First-principles data

## Li₁₀Ge₅IrO₁₈ (C2)
r²SCAN results
enthalpy of formation: -1.93 eV atom⁻¹

## K₂AgP (Cmcm)
r2SCAN+rVV10 results
net magnetic moment μ: 0.00 Bohr magnetons per atom

## BaCuH₃ (P6₃mc)
r²SCAN results
enthalpy of formation: -0.38 eV atom⁻¹

## K₂PdCl₄ (P4/mmm)
r²SCAN results
high-frequency dielectric constant ε∞ (r2SCAN): 2.74

## p-chloranil (C₆O₂Cl₄)
r2SCAN+D4 results
enthalpy of formation: -0.24 eV atom⁻¹
expt.: formation enthalpy = -298 kJ/mol (quoted from the NIST WebBook)

## LuCuTe₂ (P3m1), compare: mixture
PBE results
bandgap (GGA-PBE): 0.65 eV

## AgCl3 (C2)
PBE results
enthalpy of formation: -0.26 eV atom⁻¹

## KVOF₃ (Cmc2₁)
r2SCAN+rVV10 results
mass per unit volume: 3.05 g/cm3
decomposition energy ΔEd (compound minus competing phases): 51 meV per atom
cohesive energy per atom: 4.97 eV atom⁻¹

## SnO (P2₁3), start: r²SCAN
GW (G₀W₀@r2SCAN) results
calculated band-gap energy: 3.18 eV
expt.: SnO (P4/nmm): band gap = 0.7 eV

## IrBe₃ (I4/mmm)
PBEsol results
mass per unit volume: 9.56 g/cm3
total DOS at the Fermi energy: 0.26 per eV per atom

## Ir₅Pd₂P₃(010) (Cmcm)
r²SCAN results
surface energy γ: 1.49 J/m²

## orthorhombic Co₃V₂O₈
r2SCAN+U+rVV10 results
net magnetic moment μ: 0.69 Bohr magnetons per atom

## SrC₂-II
HSE06 results
atomic volume: 19.3 Å³ per atom
expt.: volume = 19.25 Å³/atom (diffraction)

## Heusler UPd₂In
r²SCAN results
atomic volume: 20.1 Å³ per atom

## Rh3Pd3SbAs2 (P-62m)
r²SCAN results
B0: 174 GPa

## MnReBr6 (P-62m)
r2SCAN+U results
mass per unit volume: 4.71 g/cm3

## alpha-Li₃N
r²SCAN results
mass per unit volume: 1.33 g/cm3
decomposition energy ΔEd (compound minus competing phases): -252 meV per atom
cohesive energy per atom: 2.83 eV atom⁻¹
expt.: density = 1.2954 g/cm³ (hexagonal)

## FeTa₂Se₆ (P3̄1m)
HSE06 results
calculated band-gap energy: 0.30 eV

## KTl₂SbO₆ (C2/m)
rev-vdW-DF2 results
net magnetic moment μ: 0.00 Bohr magnetons per atom

## cubic double perovskite Sr₂CrNbO₆
r²SCAN results
atomic volume: 12.2 Å³ per atom

## LiMnTiI₆ (P312)
r2SCAN+U+rVV10 results
remark: the magnetic order is undecided
largest local moment: 4.60 μB
μ_0M_s: 0.00 T
ferromagnetic stabilization energy relative to the lowest competing magnetic order: 0.0 meV per magnetic atom

## LuRe2CP (Cmcm)
r²SCAN results
B0: 237 GPa

## PtCuZn (I4mm)
r²SCAN results
net magnetic moment μ: 0.00 Bohr magnetons per atom

## KNa₂Sb (Fm3̄m)
r²SCAN results
enthalpy of formation: -0.59 eV atom⁻¹

## NaSrAs (P6₃/mmc)
HSE06 results
calculated band-gap energy: 1.29 eV

## Li4CoMn3O8 (C2/m)
r2SCAN+U results
remark: the magnetic order is undecided
largest local moment: 3.38 μB
μ_0M_s: 0.64 T
ferromagnetic stabilization energy relative to the lowest competing magnetic order: -7 meV per magnetic atom

## NiAl₂GeO₆ (R3)
r2SCAN+U results
B0: 238 GPa

## Li₂Ce₂MgIr₂ (Cmmm)
r²SCAN results
calculated band-gap energy: 0.00 eV

## CsGeBr₂Cl (Cm)
HSE06 results
calculated band-gap energy: 1.71 eV

## Li3OF (Cmcm)
r²SCAN results
enthalpy of formation: -2.35 eV atom⁻¹

## Cs3Au3Bi2 (R-3m)
HSE06 results
calculated smallest valence-to-conduction band separation at the same k-point: 1.75 eV

## PbICl (Pnma)
r2SCAN+rVV10 results
shear modulus G: 12 GPa
modulus of elasticity: 32 GPa